First-principles data

Rh8Ir (space group I4/mmm, No. 139) was studied in r²SCAN, where its cell volume per atom equals 13.8 Å^3/atom. Within r²SCAN, Y2Co4Ge3P (space group P4mm, No. 99) is found to have a cell volume per atom of 15.1 Å^3/atom. Within r²SCAN, Ba2ScRhO6 (space group Fm-3m, No. 225) is found to have a cell volume per atom of 13.4 Å^3/atom. Within r2SCAN+U, cuprorivaite (CaCuSi4O10) is found to have a cell volume per atom of 12.7 Å^3/atom. Experimentally, it has a volume of 12.68 Å³/atom (diffraction). Within r2SCAN+rVV10, C17H16N4S (space group P-1) is found to have a cell volume per atom of 9.6 Å^3/atom. Zr2FeIr (space group P4/mmm, No. 123) was studied in r²SCAN, where its cell volume per atom equals 17.2 Å^3/atom. ScIrPtZn (space group Pmmm) was studied in r²SCAN, where its cell volume per atom equals 15.2 Å^3/atom. Within r2SCAN+rVV10, K2InNpCl6 (space group C2/m, No. 12) is found to have a cell volume per atom of 33.1 Å^3/atom. Within r²SCAN, Ta3MnGa2C2 (space group P3m1, No. 156) is found to have a cell volume per atom of 13.7 Å^3/atom. MgRhGe2 (space group Cmcm, No. 63) was studied in r²SCAN, where its cell volume per atom equals 16.5 Å^3/atom. Sc2Zn (space group P63/mmc, No. 194) was studied in r²SCAN, where its cell volume per atom equals 20.4 Å^3/atom. NaTlPb2Cl6 (space group R3, No. 146) was studied in r2SCAN+rVV10, where its cell volume per atom equals 30.6 Å^3/atom. Hf3Pd2Zn7 (space group R-3m, No. 166) was studied in r²SCAN, where its cell volume per atom equals 15.9 Å^3/atom. LiGdCr2O8 (space group I-4m2, No. 119) was studied in r²SCAN, where its cell volume per atom equals 13.0 Å^3/atom. ScHBrCl (space group P-6m2) was studied in r2SCAN+rVV10, where its cell volume per atom equals 18.0 Å^3/atom. Within r²SCAN, RhPt3Bi4 (space group P2/m, No. 10) is found to have a cell volume per atom of 22.5 Å^3/atom. Ca12Co7ScO24 (space group C2, No. 5) was studied in r2SCAN+U, where its cell volume per atom equals 11.3 Å^3/atom. Within r2SCAN+rVV10, Y6Bi3TeSe2 (space group C2/m, No. 12) is found to have a cell volume per atom of 28.2 Å^3/atom. Ni3PtZn4 (space group Pmmm, No. 47) was studied in r²SCAN, where its cell volume per atom equals 12.3 Å^3/atom. MgRhIn2 (space group Cmcm, No. 63) was studied in r²SCAN, where its cell volume per atom equals 20.0 Å^3/atom. In2Ta2NbSe6 (space group R32, No. 155) was studied in r²SCAN, where its cell volume per atom equals 24.7 Å^3/atom. Y3Au2Zn3 (space group Cmcm, No. 63) was studied in r²SCAN, where its cell volume per atom equals 21.3 Å^3/atom. LiPbNpBr6 (space group P-31c, No. 163) was studied in r2SCAN+U, where its cell volume per atom equals 33.0 Å^3/atom. Within r2SCAN+rVV10, CsPu2Br6 (space group C2/m, No. 12) is found to have a cell volume per atom of 41.5 Å^3/atom. MgO (space group Ibam, No. 72) was studied in r²SCAN, where its cell volume per atom equals 11.3 Å^3/atom. Experiment gives MgO (Fm-3m) a volume of 9.33 Å³/atom (diffraction). Within r2SCAN+rVV10, C11H10Cl2CuIN2S2 (space group P-1, No. 2) is found to have a cell volume per atom of 13.6 Å^3/atom. La4TeSeS2 (space group P2/m, No. 10) was studied in r2SCAN+rVV10, where its cell volume per atom equals 28.1 Å^3/atom. Sr2Pd2Ga3 (space group C2/m, No. 12) was studied in r²SCAN, where its cell volume per atom equals 23.8 Å^3/atom. Within r²SCAN, Rb2RhF6 (space group P-3m1, No. 164) is found to have a cell volume per atom of 16.1 Å^3/atom. Within r2SCAN+rVV10, Cs3RbAg2P2 (space group Pm, No. 6) is found to have a cell volume per atom of 33.0 Å^3/atom. ZnNpO4 (space group Cmmm, No. 65) was studied in r²SCAN, where its cell volume per atom equals 12.3 Å^3/atom. Rb4H2ClF (space group P2/m, No. 10) was studied in r2SCAN+rVV10, where its cell volume per atom equals 27.5 Å^3/atom.